* La6Ge3I5 [C2/m, monoclinic]: r2SCAN+rVV10 volume 36 Å³/atom [observed: volume = 35.78 Å³/atom (diffraction)]
* Ce5Am2O13 [R3m]: r2SCAN volume 14 Å³/atom
* SrGaCmO4 [I4mm, tetragonal]: r2SCAN volume 13 Å³/atom
* ZrCuAuAl [P6_3mc, hexagonal]: r2SCAN volume 17 Å³/atom
* Ba4La2Cu2O9 [P-4n2, tetragonal]: r2SCAN+U volume 17 Å³/atom
* CaMg4Ga2 [Cmmm, orthorhombic]: r2SCAN volume 23 Å³/atom
* CuGaI2Br2 [P1, triclinic]: r2SCAN+rVV10 volume 32 Å³/atom
* Ag2SnCl6 [R-3]: r2SCAN+rVV10 volume 24 Å³/atom
* TiRuF6 [R-3, rhombohedral]: r2SCAN+U volume 13 Å³/atom
* Rb2KAg3As2 [R-3m, rhombohedral]: r2SCAN+rVV10 volume 29 Å³/atom
* MnAt2 [P-3m1]: r2SCAN+rVV10 volume 36 Å³/atom
* Tl3AgPu2O9 [P-3m1, trigonal]: r2SCAN+U volume 16 Å³/atom
* Tb3Cu4Si4 [Immm, orthorhombic]: r2SCAN volume 17 Å³/atom [observed: volume = 16.72 Å³/atom (diffraction)]
* NiPtO4 [I4_1md, tetragonal]: r2SCAN+U volume 10 Å³/atom
* Pd4Au3Sn [I4/mmm, tetragonal]: r2SCAN volume 16 Å³/atom
* La2Ir4AuGe3 [P-4m2, tetragonal]: r2SCAN volume 19 Å³/atom
* Mo2CrPd8 [C2/m]: r2SCAN volume 15 Å³/atom
* K2Mg3F8 [C2/m, monoclinic]: r2SCAN volume 15 Å³/atom
* Mg2Ag3In [C2/c, monoclinic]: r2SCAN volume 19 Å³/atom
* C10H14Cl4N4Zn [C2/c]: r2SCAN+rVV10 volume 11 Å³/atom
* WIr2Al8 [Immm, orthorhombic]: r2SCAN volume 15 Å³/atom
* FePd7 [I4/mmm, tetragonal]: r2SCAN volume 15 Å³/atom
* Na5GeAs3 [P2_1/c, monoclinic]: r2SCAN volume 23 Å³/atom [observed: volume = 23.53 Å³/atom (diffraction)]
* Ca3Mg2Al [Cmmm, orthorhombic]: r2SCAN volume 29 Å³/atom
* CaMg2Au3 [P4/mmm]: r2SCAN volume 19 Å³/atom
* Tc2O5 [C2/c]: r2SCAN volume 11 Å³/atom
* Ti9O2N4 [P-3c1]: r2SCAN volume 11 Å³/atom
* Sc4Ni2Ru [R-3m, rhombohedral]: r2SCAN volume 18 Å³/atom
* La4Rh3 [I-43d]: r2SCAN volume 26 Å³/atom [observed: volume = 25.70 Å³/atom (diffraction)]
* Mg4Cu2Ga3 [C2/m, monoclinic]: r2SCAN volume 17 Å³/atom
* Hf2Pd9In [P4/mmm, tetragonal]: r2SCAN volume 16 Å³/atom
* La4SiAsSe2 [P2/m, monoclinic]: r2SCAN+rVV10 volume 29 Å³/atom